{"formula": "SSeSn₄Te₂", "sg": "R-3m, #166", "case": "pressurized to 1.5 GPa", "xc": "DFT (r2SCAN)", "volume [Å³ per atom]": 28.1}
{"formula": "InGa2Al2N5", "sg": "R3m", "xc": "PET-OMat-S (machine-learned potential)", "volume [Å³ per atom]": 12.1}
{"formula": "LiRh₂Zr", "sg": "P4/mmm, #123", "xc": "HSE12", "volume [Å³ per atom]": 14.7}
{"formula": "SrPdGe3", "sg": "I4mm", "case": "at 5 GPa", "xc": "SevenNet-0 (machine-learned potential)", "volume [Å³ per atom]": 20.0}
{"formula": "Bi4SeTe5", "sg": "C2/m", "xc": "r2SCAN+D3(BJ)", "volume [Å³ per atom]": 34.0}
{"formula": "Cr3S2", "sg": "I4/mmm", "xc": "rVV10", "volume [Å³ per atom]": 14.2}
{"formula": "α-NaFeO2-type HfN₂Sr", "xc": "CHGNet 0.3.0 (machine-learned potential)", "volume [Å³ per atom]": 14.3}
{"formula": "Cr₅Ru₃", "sg": "P4/mmm, #123", "xc": "DFT (r2SCAN)", "volume [Å³ per atom]": 12.3}
{"formula": "Eu₄O₄SSe", "sg": "C2/m, #12", "xc": "DFT-PBEsol", "volume [Å³ per atom]": 17.5}
{"formula": "ZrCuGe", "sg": "P-62m", "xc": "MACE-MPA-0 (machine-learned potential)", "volume [Å³ per atom]": 16.4}
{"formula": "BaBiFMg", "sg": "P4/nmm, #129", "case": "-2% (001) biaxial strain", "xc": "DFT-PBEsol", "volume [Å³ per atom]": 25.7}
{"formula": "Ba₂Pd₃", "sg": "Immm, #71", "xc": "DFT (r2SCAN)", "volume [Å³ per atom]": 25.4}
{"formula": "LaSb₂Sc₂Y", "sg": "Imma, #74", "xc": "DFT-PBEsol", "volume [Å³ per atom]": 26.2}
{"formula": "wurtzite GaN", "sg": "P63mc", "xc": "DFT-PBEsol", "volume [Å³ per atom]": 11.4, "measured": "volume 11.52 Å³/atom (diffraction)"}
{"formula": "NbSe₆Sn₃Ta₂", "sg": "P-62m, #189", "xc": "hybrid DFT (HSE06)", "volume [Å³ per atom]": 23.4}
{"formula": "Zr6MnIn2", "sg": "P-62m", "xc": "hybrid DFT (HSE06)", "volume [Å³ per atom]": 21.5}
{"formula": "AlCl₃", "sg": "R-3, #148", "xc": "CHGNet 0.3.0+D3(BJ) (machine-learned potential)", "volume [Å³ per atom]": 21.6, "measured": "AlCl3 (C2/m): volume 22.09 Å³/atom (diffraction)"}
{"formula": "TaV4W", "sg": "F-43m", "xc": "DFT-PBEsol", "volume [Å³ per atom]": 14.2}
{"formula": "Ga₂HgS₂Se₂", "sg": "C2, #5", "xc": "PET-OMat-S (machine-learned potential)", "volume [Å³ per atom]": 25.4}
{"formula": "Al₃Fe₂Ru", "sg": "P4/mmm, #123", "xc": "HSEsol", "remark": "doubtful: it relaxed to a cell whose proportions differ from the given one's by over 8%", "volume [Å³ per atom]": 12.9}
{"formula": "AlCaGaSe₄", "sg": "Cmcm, #63", "xc": "DFT (LDA)", "volume [Å³ per atom]": 25.1}
{"formula": "Li2Be2PAs", "sg": "P-6m2", "xc": "rSCAN", "volume [Å³ per atom]": 15.0}
{"formula": "gamma-InSe", "case": "-3% (0001) biaxial strain", "xc": "PET-OMat-S+D3(BJ) (machine-learned potential)", "volume [Å³ per atom]": 28.2}
{"formula": "CaKSb", "sg": "P4/nmm, #129", "xc": "PET-MAD-S 1.6 (machine-learned potential)", "volume [Å³ per atom]": 38.8}